MoP [P-6m2], (11-20) surface, 8.1 Å film / LDA (remark: doubtful: it includes the strain energy of another functional's geometry) / surface energy 2.9 J m⁻²
NbSiAs [P4/nmm], Cu_Si defect, 1 in every 8 substituted / PBE / mean density of states in a window of roughly ±0.4 eV centred on E_F 0.338 states/eV per atom
CoNiGeSi [Pmc2₁], (010)-oriented surface, t_film = 5.8 Å / PBEsol / work function φ 4.4 eV
GeSi₄ [C2], V_Ge⁰ defect, germanium-rich, 30 atoms/cell / PBEsol / defect formation enthalpy ΔH_f 3.6 eV
TiVO4 [Cmmm], (010) surface, 9.9 Å film / r2SCAN (remark: doubtful: it includes the strain energy of another functional's geometry) / surface energy 0.5 J m⁻²
Zr₄CN₃ [C2/m], (010)-oriented surface, t_film = 6.4 Å / PBEsol / mean density of states in a window of roughly ±0.2 eV centred on E_F 0.670 states/eV per atom
NbW₂ [Fmmm], (010)-oriented surface, t_film = 6.8 Å / PBE / surface energy 3.0 J m⁻²
OsRhAl2 [Fm-3m], (110) surface, 4.2 Å film / PBE / work function φ 4.8 eV
TiNbCN [R3m] / PBEsol / ΔE_f -1.2 eV per atom
S-MgCuAl₂, (010)-oriented surface, t_film = 4.6 Å / PBEsol / surface energy 1.2 J m⁻²
LaCuOSe [P4/nmm] / PBEsol / calculated band gap E_g 1.4 eV [measured: band gap 2.8 eV (powder, diffuse reflectance absorption edge)]
GeSi7C8 [P3m1], P substituting for Si (site 7 of 7), 14.3% P / PBEsol+D3(BJ) (remark: doubtful) / calculated maximum gap around the Fermi energy 1.022 eV
MoSe₂, free-standing 2D crystal, in-plane strain ε_xx = ε_yy = -1% / HSE06@PBE / electron affinity (EA) 3.4 eV
Ga2AlAs3 [P3m1], neutral Ga-on-As antisite (next to 1 Al and 3 Ga), 54-atom cell / HSE06 / max. atomic spin moment m_s 0.287 μ_B
MgCd [P3m1], neutral Cd vacancy (site 1 of 3), 24-atom cell, Mg-rich / MACE-MPA-0 (machine-learned potential) / defect formation enthalpy ΔH_f 0.4 eV
wurtzite AlN [P63mc], neutral Li interstitial, 48-atom cell, from the pure elements / PBEsol+D3(BJ) (remark: doubtful: it includes the strain energy of another functional's geometry) / defect formation enthalpy ΔH_f 3.6 eV
InGa₃Sb₄ [P4̄3m] / HSE06 (remark: doubtful: it includes the strain energy of another functional's geometry) / mixing energy relative to InSb and GaSb in the F4̄3m structure 14.43 meV atom⁻¹
MgCdZn₂O₄ [Amm2] / MACE-MPA-0 (machine-learned potential) / speed of sound (shear waves, polycrystal) 2.340 km s⁻¹ / Θ_D (elastic) 325.4 K
alpha-SnSe, free-standing 2D crystal, 3-layer / rev-vdW-DF2 / average nearest-neighbor distance 2.757 Å / height difference Δz between the highest and lowest atoms 14.58 Å / average interlayer distance d 5.825 Å
alpha-alane (AlH₃) / PBE / calculated smallest valence-to-conduction band gap at the same k-point 2.276 eV [measured: optical gap 3.72 eV (powder, UV-vis diffuse reflectance absorption edge)]
monoclinic Ag₂CO₃, (001)-oriented surface, t_film = 9.8 Å / r2SCAN / electron affinity (EA) 5.0 eV
TiWSi₄ [F222], V_W⁰ defect, 36-atom cell, chemical potentials of the pure elements / optB86b-vdW (remark: doubtful: it includes the strain energy of another functional's geometry) / defect formation enthalpy ΔH_f 2.4 eV
C₂Si₃ [Cm] / PBEsol / mean density of states in a window of roughly ±0.4 eV centred on E_F 0.123 states/eV per atom
rocksalt LuBi [Fm3̄m], (001)-oriented surface, t_film = 9.2 Å / r2SCAN / mean density of states in a window of roughly ±0.2 eV centred on E_F 0.107 states/eV per atom
Zr₂SnPtSe₈, free-standing 2D crystal / HSE06 / calculated band gap E_g 0.9 eV
LiSbSe₂ [P2₁/m], (010)-oriented surface, t_film = 14.4 Å / rev-vdW-DF2 (remark: doubtful: it includes the strain energy of another functional's geometry) / surface energy 0.2 J m⁻²
wurtzite SiC, V_Si⁰ defect, carbon-rich, 36 atoms/cell / PBEsol (remark: doubtful) / defect formation enthalpy ΔH_f 7.4 eV
ZrTiN₂ [R3̄m], V_N⁰ defect (next to 6 Zr), 32-atom simulation cell / PBEsol / average outward displacement of the defect's nearest neighbors 0.041 Å / largest host-atom relaxation distance 0.041 Å
MoTe4Br [P-1], sheet, 2 layers / PBE+D3(BJ) / IP 4.9 eV
Ti₂CrN₃ [Immm], (010)-oriented surface, t_film = 8.3 Å / PBEsol / mean density of states in a window of roughly ±0.2 eV centred on E_F 0.391 states/eV per atom / spin polarization near E_F -20.43 % / max. atomic spin moment m_s 2.165 μ_B
NaTl-type LiCd [Fd3̄m], (111)-oriented surface, t_film = 7.6 Å / BLYP (remark: doubtful: it includes the strain energy of another functional's geometry) / surface energy 0.7 J m⁻²
In₂GaPAs₂ [Imm2], Cd_In defect (next to 4 As), 1 in every 10 substituted / PBEsol (remark: doubtful: it includes the strain energy of another functional's geometry) / ΔE_sub 0.8 eV